DFT results

cubic Cs4I3Br [Im-3m, #229] / PBE / bulk elastic modulus 10 GPa
rutile hafnia(0 0 1) slab [P4_2/mnm, #136], 4.9 Å film / PBE / average nearest-neighbor distance 2.005 Å / separation of the film's two opposite outermost atomic planes 3.097 Å / smallest interatomic separation 1.986 Å
cubic Li2LuIn [Fm-3m, #225] / PBE / DOS within ~0.4 eV of E_F 0.246 states/eV per atom
tetragonal Ga3AsSb2(1 0 0) slab [I-4m2, #119], 4.2 Å film / SCAN / E_vac − E_VBM 4.91 eV
tetragonal AgCu2AuSn2(1 0 0) slab [I4mm, #107], 8.4 Å film / PBE / surface energy 0.70 J m-2
galena (lead(II) sulfide) [Fm-3m, #225], (0 0 1) facet, 5.9 Å film / PBEsol / average nearest-neighbor distance 2.657 Å / separation of the film's two opposite outermost atomic planes 2.804 Å / smallest interatomic separation 2.657 Å
B1 quicklime(0 0 1) slab, 14.2 Å film / PBE+D4 / calculated VBM–CBM gap 2.93 eV; vs measured: bulk CaO (Fm-3m): band gap = 7.0 eV
wurtzite aluminum nitride / PET-OMat-S+D3(BJ) (machine-learned potential) / volume per atom 10.4 Å³ per atom; vs measured: volume = 10.43 Å³/atom (diffraction)
rhombohedral W2S3Te [R3m, #160], substitutional Ga impurity at the W site (next to 3 S and 3 Te), 1 in 8 / HSE06 (remark: doubtful: the step to a band edge, which was taken from another method's bands, may not hold here) / calculated ε(lowest unoccupied) − ε(highest occupied) 0.000 eV
trigonal Cd3SeTe2 [P3m1, #156], neutral vacancy on the Cd sublattice (next to 3 Se and 1 Te), 24-atom cell, from the pure elements / PET-OMat-S+D3(BJ) (machine-learned potential) / energy of formation 2.76 eV
trigonal PbCdSSe(11-20) slab [P3m1, #156], 6.1 Å film / PBE / E_vac − E_VBM 4.90 eV
orthorhombic KAlSb4 [Pnma, #62], substitutional Te impurity at the Sb site (site 3 of 4), 3.12% Te / PBEsol / unit-cell edge length a 10.07 Å / cell parameter along the b axis 4.331 Å / length of lattice vector c 17.82 Å / average distance from the impurity site to the 3 nearest atoms 2.860 Å / per-atom volume change ΔV/V_0 0.139 %
trigonal Ta2CN(11-20) slab [P3m1, #156], 9.7 Å film / PBEsol / DOS within ~0.2 eV of E_F 0.488 states/eV per atom
trigonal Fe2VN3 [P3m1, #156] / PBEsol / volume per atom 9.6 Å³ per atom
In2GaAlAs4 [Pmm2], neutral In-on-Al antisite, 32-atom cell, from the pure elements / PBE / energy of formation 0.46 eV
WO2 (tungsten dioxide), (110)-oriented film, about 10 Å thick, with Se for the outermost O / LDA / E_vac − E_F 4.68 eV
tetragonal Zr2CN [P4/mmm, #123], neutral C self-interstitial, 32-atom cell / r2SCAN / maximum displacement of a host atom from its unrelaxed position 0.312 Å
cubic NiTe2 (nickel ditelluride) [Pa-3, #205], neutral Ni-on-Te antisite, 24-atom cell / PBEsol (remark: doubtful: the moment doesn't fit the electron count, so bands are partly filled on this k-mesh) / calculated ε(lowest unoccupied) − ε(highest occupied) 0.000 eV
orthorhombic RuTeSe(0 1 0) slab [Pmn2_1, #31], 12.3 Å film / PBE (remark: doubtful: it includes the strain energy of another functional's geometry) / surface energy 0.97 J m-2
tetragonal HfTiN2(1 1 0) slab [P4/mmm, #123], 8.8 Å film / r2SCAN / E_vac − E_F 2.14 eV
KO4Cl [Pnma], (001) surface, 10.9 Å film / PBE+D3(BJ) / electron affinity 1.86 eV
Ga2AlP2As [P3m1], (11-20) surface, 3.9 Å film / PW91 / E_vac − E_VBM 5.47 eV
orthorhombic SiWO4(1 0 0) slab [Cmmm, #65], 6.4 Å film / LDA / E_vac − E_F 5.23 eV
InBPSb [P3m1] / PBEsol / elastic stiffness constant C33 205.6 GPa / elastic stiffness constant C44 33.80 GPa / VRH Poisson's ratio 0.245 / empirical-model Hv 7.162 GPa / longitudinal wave velocity of the polycrystalline aggregate 5.111 km/s / S-wave velocity of the polycrystalline material 2.969 km/s